K₄SbTaO₆ (space group P3, trigonal), uniaxial [0001] strain of -1.5% by PBE → volume per atom 17.6 Å³/atom
GaMgTe₂I (space group P2/m, monoclinic) by PBE → formation energy per atom -0.47 eV per atom
BiTi₃ (space group P6₃/mmc, hexagonal) by PBEsol → volume per atom 18.0 Å³/atom
Mo₃TaS₅Se₃ (space group Pm, monoclinic), +1.5% [001] uniaxial strain, lateral dimensions fixed by PBE+rVV10L → DOS within ~0.4 eV of EF 0.235 states/eV per atom
BiLa₂Sb₃ (space group Aem2, orthorhombic), (001) biaxial strain, ε = -1% by PBEsol → half-trace of the in-plane stress tensor (compression negative) -1.169 GPa
TiNbN2 (space group P4/mmm), +1.6% biaxial strain in the (110) plane by LDA → DOS within ~0.2 eV of EF 0.477 states/eV per atom, E_strained − E_unstrained 12.15 meV per atom, half-trace of the in-plane stress tensor (compression negative) 12.22 GPa
ScGaAl2N4 (space group P-42m) by SevenNet-0+D3(BJ) (machine-learned potential) → volume per atom 11.6 Å³/atom
SnTiSe₄, sheet, biaxial strain ε∥ = +1.2% by LDA → work function Φ 5.89 eV
CrVO4-type FePO₄, (001) biaxial strain, ε = -1% by PBEsol → magnetic moment 0.80 μB per atom
SnPb₄S₄Se (space group R3m, rhombohedral) by PBE → volume per atom 27.2 Å³/atom
Al₂SeS, sheet by HSE06@PBE (remark: doubtful) → IP 6.48 eV
wurtzite ZnS, +3% [1-100] uniaxial strain, lateral dimensions fixed by PBE → mean nearest-neighbour (NN) spacing 2.378 angstrom, smallest first-neighbour distance of zinc 2.378 angstrom, longest Zn–X distance (X = first-shell neighbor) 2.394 angstrom
YLuAl2O6 (space group P21/c) by SevenNet-l3i5 (machine-learned potential) (remark: without LO-TO splitting) → highest Γ-point phonon frequency 817 cm⁻¹
ReAl (space group P4/mmm), on the lattice of MnAl by PBE → DOS within ~0.2 eV of EF 1.006 states/eV per atom, average Fermi velocity 6.063 10⁵ m/s, elastic stiffness constant C11 288.9 GPa, elastic stiffness constant C12 376.6 GPa, elastic stiffness constant C13 374.1 GPa, elastic stiffness constant C44 181.1 GPa
VTaP₂ (space group P4/mmm, tetragonal) by PET-OMat-S (machine-learned potential) (remark: not the ground state; without LO-TO splitting) → highest Γ-point phonon frequency 345 cm⁻¹
Ag₃BrI₂ (space group P-3m1, trigonal) by WC → lowest zone-center optical phonon frequency (negative if imaginary) 37.27 cm⁻¹
MnPTe3 (space group C2/m) by LDA → DOS within ~0.2 eV of EF 0.466 states/eV per atom, max. atomic spin moment ms 2.378 μB
ZnMgSi₂N₄ (space group Pc, monoclinic), [010]–[001] shear strain: +5.4% by PBE → calculated energy gap 3.33 eV
ScInGa2O6 (space group P3m1), +1% biaxial strain in the (0001) plane, other dimensions held by PBEsol → E_strained − E_unstrained 3.029 meV per atom, half-trace of the in-plane stress tensor (compression negative) 4.341 GPa
pyrite-type SnO₂ (space group Pa-3, cubic) by PET-OMat-S (machine-learned potential) → volume per atom 11.5 Å³/atom; vs measured: SnO2 (P42/mnm): volume = 11.92 Å³/atom (diffraction)
Pd₃As₂Se₂ (space group C2/m, monoclinic), [010]–[001] shear strain: +5.4% by PBEsol → DOS within ~0.4 eV of EF 0.388 states/eV per atom, E_strained − E_unstrained 1.460 meV per atom, shear stress 0.455 GPa
NbTa₃C₄ (space group C2/m, monoclinic), uniaxial [010] strain of -0.8% by WC → DOS within ~0.2 eV of EF 0.340 states/eV per atom
chalcopyrite AgGaSe2 (space group I-42d) by HSE06@PBE → calculated smallest valence-to-conduction band gap at the same k-point 1.312 eV; vs measured: band gap = 1.8 eV (powder, optical band gap)
PtCoFe₆ (space group Amm2, orthorhombic) by PBEsol → mass density 10.36 g cm⁻³, mean nearest-neighbour (NN) spacing 2.453 angstrom, a-axis length 4.034 angstrom, b lattice parameter 5.768 angstrom, c-axis lattice parameter 8.114 angstrom, ⟨dNN⟩ (Pt site, 8-fold coordination) 2.513 angstrom
YLaO₃ (space group P3m1, trigonal), uniaxial [0001] strain of +0.75% by SCAN → hole effective mass (harmonic mean over directions) 1.196 m_e, E_strained − E_unstrained 0.184 meV per atom, tension-positive uniaxial stress 0.812 GPa
AsMn₂SbO₆ (space group R3m, rhombohedral), +3% equibiaxial strain in (0001), other strain components zero by PBE → mean nearest-neighbour (NN) spacing 1.948 angstrom, smallest first-neighbour distance of arsenic 1.871 angstrom, longest As–X distance (X = first-shell neighbor) 1.871 angstrom
AlB₅N₃P₃ (space group Amm2, orthorhombic) by PBE+D3(BJ) → a-axis length 6.296 angstrom, b lattice parameter 2.787 angstrom, c-axis lattice parameter 16.12 angstrom, mass density 2.535 g cm⁻³, mean nearest-neighbour (NN) spacing 1.616 angstrom, smallest first-neighbour distance of phosphorus 1.760 angstrom
Zn4TeSe3 (space group P-43m), at 4 GPa by Stillinger-Weber (force field) → volume per atom 23.1 Å³/atom
BiAlSr₂O₆ (space group Fm-3m, cubic) by PBEsol → mass density 6.711 g cm⁻³, mean nearest-neighbour (NN) spacing 2.101 angstrom, a-axis length 7.947 angstrom, ⟨dNN⟩ (Al site, 6-fold coordination) 1.903 angstrom
GeSiO₄ (space group Pmn2₁, orthorhombic) by rigid-ion Morse (force field) → volume per atom 8.9 Å³/atom
Bi₂MgO₅ (space group Cmcm, orthorhombic) by SCAN → DOS within ~0.4 eV of EF 0.290 states/eV per atom
TaNbO5 (space group P21/m) by PBEsol → electron band mass 0.56 m_e